[PBEsol on HSE06 bands with spin–orbit coupling] In₂AlBN₄ [No. 82]: 300 K electron mobility averaged over x, y and z = 575.2 cm2/V·s, μ_n (⊥ c, T = 300 K) = 626.4 cm2/V·s, μ_n (∥ c, T = 300 K) = 472.9 cm2/V·s, electron mobility along the stress direction at 300 K = 626.4 cm2/V·s, mean electron mobility transverse to the applied stress at 300 K = 549.7 cm2/V·s, 300 K hole mobility μ_p, avg. over crystal directions = 41.10 cm2/V·s
[PET-OMat-S (machine-learned potential)] CaTaIr₂Al [No. 119]: E_f = -0.7 eV/atom
[GGA-PBEsol] AgGaGeSe4 [I-4] (remark: doubtful): ⟨ε_∞⟩ = 9.717, lattice thermal conductivity at 300 K, averaged over x, y and z = 2.734 W m⁻¹ K⁻¹, phonon thermal conductivity κ_ph in the plane normal to c at 300 K = 2.585 W m⁻¹ K⁻¹, phonon thermal conductivity along the c-axis at 300 K = 3.034 W m⁻¹ K⁻¹, lattice thermal conductivity (κ_xx + κ_yy + κ_zz)/3 at 300 K with one isotope per element = 2.761 W m⁻¹ K⁻¹, zero-frequency electronic refractive index (directional average) = 3.117
[rSCAN] ordered Ga₀.₂₅Al₀.₇₅N [No. 38]: computed band gap E_g = 3.8 eV [expt.: Ga0.25Al0.75N (alloy, wurtzite, P63mc): band gap 5.25 eV (film, 300 K, deep-UV photoluminescence)]
[DFT-LDA] half-Heusler MgCuSb [No. 216]: density of states within about 0.4 eV of the Fermi energy = 0.128 states/eV per atom
[r2SCAN+rVV10] AlBN₂ [No. 8], at 4.5 GPa: distance from nitrogen to the furthest atom in its first coordination sphere = 1.502 Å, relative volume change = -1.961 %
[r²SCAN] ordered Mg₀.₆Zn₀.₄O [No. 12] (remark: without LO-TO splitting): highest-frequency Γ mode without LO–TO splitting = 573 1/cm
[r²SCAN] B₂Ga₂Al₃P₇ [No. 160] (remark: without LO-TO splitting): highest-frequency Γ mode without LO–TO splitting = 715 1/cm
[r²SCAN] BaTa₂O₆ [No. 162]: unit-cell parameter a = 5.361 Å, cell length c = 5.674 Å, density = 6.998 g/cc, average nearest-neighbor distance = 2.074 Å [expt.: BaTa2O6 (hexagonal, P6/mmm): density 7.65 g/cm³ (experimental density)]
[GGA-PBEsol] Hf₂N₂O [No. 12]: mean atomic volume = 13 Å^3/atom
[SevenNet-0 (machine-learned potential)] Ba₂LaRuO₆ [No. 148], +1.5% biaxial strain in the (0001) plane (remark: not the ground state; without LO-TO splitting): highest-frequency Γ mode without LO–TO splitting = 681 1/cm
[GGA-PBEsol] ordered Mg₀.₅Cd₀.₅SiSb₁.₅As₀.₅ [No. 1]: hole effective mass (harmonic mean over directions) = 0.134 m₀, Voigt–Reuss–Hill shear modulus = 22.94 GPa, aggregate Young's modulus Y (VRH) = 59.99 GPa, frequency of the highest optical mode at Γ in the computed cell = 352.9 1/cm, formation energy referenced to the I-4 phases of MgCdSi₂As₄ and MgCdSi₂Sb₄ = 9.315 meV per atom, Poisson's ratio (Voigt–Reuss–Hill average) = 0.307
[PET-OMAD-S (machine-learned potential)] Cs2AgRhCl6 [P-3m1]: mean atomic volume = 28 Å^3/atom
[HISS] MnZnSn [No. 129] (remark: not the ground state): compression modulus = 58 GPa
[r²SCAN] ordered Sr₀.₂Ca₀.₈O [No. 12], -0.8% biaxial strain in the (001) plane: frequency of the lowest Γ-point optical mode (negative values denote imaginary frequencies) = 133.9 1/cm, ⟨ε_∞⟩ = 3.534, zero-frequency electronic refractive index (directional average) = 1.880
[r²SCAN] ordered Al₁.₅Ga₀.₅O₃ [No. 7], +1% uniaxial strain along [010]: frequency of the lowest Γ-point optical mode (negative values denote imaginary frequencies) = 168.9 1/cm, ⟨ε_∞⟩ = 3.440, zero-frequency electronic refractive index (directional average) = 1.855
[r²SCAN] Ti₂CS [No. 160] (remark: doubtful): phonon-induced electrical resistivity parallel to the basal plane at 300 K = 22.27 μΩ cm, ρ_c (phonon-limited, 300 K) = 40.06 μΩ cm, EPC constant λ = 0.064, electronic MFP λ_e (T = 300 K) = 27.83 nm [expt.: Ti2CS (211 MAX phase, P63/mmc): resistivity 52 μΩ cm (300 K)]
[r²SCAN] NbCoMo₄ [No. 35]: unit-cell parameter a = 3.237 Å, unit-cell parameter b = 4.317 Å, cell length c = 12.93 Å, density = 9.845 g/cc, average nearest-neighbor distance = 2.588 Å, shortest Co nearest-neighbour distance = 2.473 Å
[GGA-PBEsol] SnZrCl₆ [No. 148] (remark: without LO-TO splitting): highest-frequency Γ mode without LO–TO splitting = 322 1/cm
[r²SCAN] KCrO₂ [No. 63]: E_f = -2.1 eV/atom
[r²SCAN] VRh3 [Pm-3m], -1.2% uniaxial strain along [001]: density = 11.16 g/cc, average nearest-neighbor distance = 2.658 Å, shortest V nearest-neighbour distance = 2.658 Å, distance from vanadium to the furthest atom in its first coordination sphere = 2.679 Å, mean transverse normal strain = 0.380 %
[r²SCAN] LiMgSb [No. 186]: lattice thermal conductivity at 300 K, averaged over x, y and z = 4.808 W m⁻¹ K⁻¹, phonon thermal conductivity κ_ph in the plane normal to c at 300 K = 4.638 W m⁻¹ K⁻¹, lattice thermal conductivity (κ_xx + κ_yy + κ_zz)/3 at 300 K with one isotope per element = 4.856 W m⁻¹ K⁻¹
[r²SCAN] MoB3 [R-3m]: frequency of the lowest Γ-point optical mode (negative values denote imaginary frequencies) = 247.7 1/cm
[r2SCAN+D3(BJ)] Li2TeI6 [R-3]: hole effective mass (harmonic mean over directions) = 1.311 m₀